La$_3$Hf$_5$Be$_{12}$ (space group No. 166) / DFT (r2SCAN) / net magnetization 0.03 μ_B/atom
Ra$_2$Ca$_2$Bi$_2$O (space group No. 44) / r²SCAN+rVV10 / heat of formation -1.55 eV atom⁻¹
AuCu3-type ScPd$_3$ / DFT (r2SCAN) / heat of formation -0.87 eV atom⁻¹
WS2 with 20% MoS2, doped with 10^17.5 cm⁻³ Ta, grown at 1025 °C with anion share 0.7 / VASP (PBEsol) / log₁₀ of the free-hole density n$_h$ in cm⁻³ 17.19 / chemical potential excess over saturation -1.57 eV
LaRhSi$_2$ (space group No. 63) / r²SCAN+rVV10 / net magnetization 0.00 μ_B/atom
BaRh$_2$ (space group No. 194) / DFT (r2SCAN) / mean atomic volume 20.3 Å³/atom
Cs$_2$Lu$_6$In$_9$ (space group No. 65) / DFT (PBE) / theoretical energy band gap 0.00 eV
H|Si2|Br at +0.18% strain with 21×10¹² electrons per cm² / VASP (PBE, rigid bands) / Stark shift of the band gap -42 meV / gate bias voltage 2.69 V / gate-stack CET 1.66 nm
ordered In$_{0.5}$Al$_{0.5}$Se (space group No. 140) / DFT (r2SCAN) / ρ$_{calc}$ 4.78 g/cm³ / formation energy ΔE$_{cp}$ relative to the most competing phases 49 meV per atom / cohesive energy per atom 3.56 eV atom⁻¹
Si-face 3C-SiC(111) terminated with 2/3 ML CN and 1/3 ML Sb under −3% strain / our DFT code (LDA) (remark: counted from the hydrogen-terminated face) / surface stress increment -5.53 N/m
ordered Hf$_{0.5}$Zr$_{0.5}$TeO$_4$ (space group No. 4) / r²SCAN+D4 / ρ$_{calc}$ 7.16 g/cm³ / formation energy ΔE$_{cp}$ relative to the most competing phases 19 meV per atom
CaNi$_2$ (space group No. 191) / DFT (r2SCAN) / theoretical energy band gap 0.00 eV; vs experiment: CaNi2 (Fd-3m): band gap 0 eV (a metal, no gap)
D022 HfGa$_3$ / DFT (r2SCAN) / heat of formation -0.41 eV atom⁻¹; vs experiment: formation enthalpy -169 kJ/mol (give or take 0.028, by direct synthesis calorimetry)
CH$_2$-bridged silicon dimer functionalized with H$_2$N (left) and SH (right) / DFT (PBE) / destabilisation due to strain and steric congestion 0.72 eV per dimer
double perovskite Ca$_2$AlTaO$_6$ / DD-r²SCANH with spin-orbit coupling / E$_g$^dir − E$_g$ (DD-r2SCANH) 0.09 eV
ScGe (space group Cmcm) / DFT (r2SCAN) / ρ$_{calc}$ 5.12 g/cm³ / formation energy ΔE$_{cp}$ relative to the most competing phases -41 meV per atom / cohesive energy per atom 4.85 eV atom⁻¹ / density of states at the Fermi level 0.47 per eV per atom
Si: silicon with 1 B and 3 N added, and 3 Si removed, structure c9d22d / our DFT code (PBEsol) / energy relative to the starting structure -0.71 eV
Sr$_2$BeBr$_6$ (space group No. 5) / r²SCAN+U, at the ground state's structure / predicted position of the Eu(II) 5d state below the host CB edge 1.39 eV
B19 VPt / r²SCAN+rVV10 / max. atomic moment 1.35 μB / spontaneous magnetization 0.00 T / unsigned degree of spin polarisation at E$_F$ 0.0 % / E(lowest non-FM order) − E(FM) -104 meV per magnetic atom
stillwellite-type BaBAsO$_5$ / hybrid DFT (HSE06) / theoretical smallest direct gap 5.82 eV
+2%-strained GaAs with one In atom knocked off its site / DFT (PBEsol) / Frenkel pair energy 4.52 eV
Zr$_3$Te (101) (space group No. 82) / DFT (r2SCAN) / specific surface energy 1.27 J m-2
GeCl3(NMe2), 400 °C / B3LYP-D3(BJ) / ΔE$_r$ on the oxide surface -0.24 eV
Li2CaMo2N4 (space group R-3m) / DFT (r2SCAN) / mean atomic volume 9.8 Å³/atom
löllingite-type ruthenium diarsenide / DFT (r2SCAN) / ρ$_{calc}$ 8.24 g/cm³ / formation energy ΔE$_{cp}$ relative to the most competing phases -139 meV per atom / cohesive energy per atom 4.46 eV atom⁻¹; vs experiment: density 8.364 g/cm³ (loellingite, 298 K)
ScPb (space group Fm-3m), (100) surface / r²SCAN+rVV10 / work function φ 4.50 eV
KRhP (space group No. 129) / vdW-DF3-opt2 / mean atomic volume 25.9 Å³/atom
La$_2$Ni$_2$In (space group No. 65) / DFT (r2SCAN) / net magnetization 0.00 μ_B/atom
Pb$_2$(BO$_3$)Br (space group No. 150) / r²SCAN+rVV10, averaged at 300 K / average effective mass of holes 1.26 mₑ
LiF (lithium fluoride) / DFT (r2SCAN) / ε$_∞$ (r2SCAN) 1.99; vs experiment: electronic permittivity 1.9 (cubic)
Heusler Ni$_2$ZrGa (110), NM calculation / DFT (PBE) / work function φ 3.86 eV
SrUN$_2$ (space group No. 166) / DFT (r2SCAN) (remark: the magnetic order is undecided) / max. atomic moment 1.41 μB / spontaneous magnetization 0.00 T / unsigned degree of spin polarisation at E$_F$ 0.0 %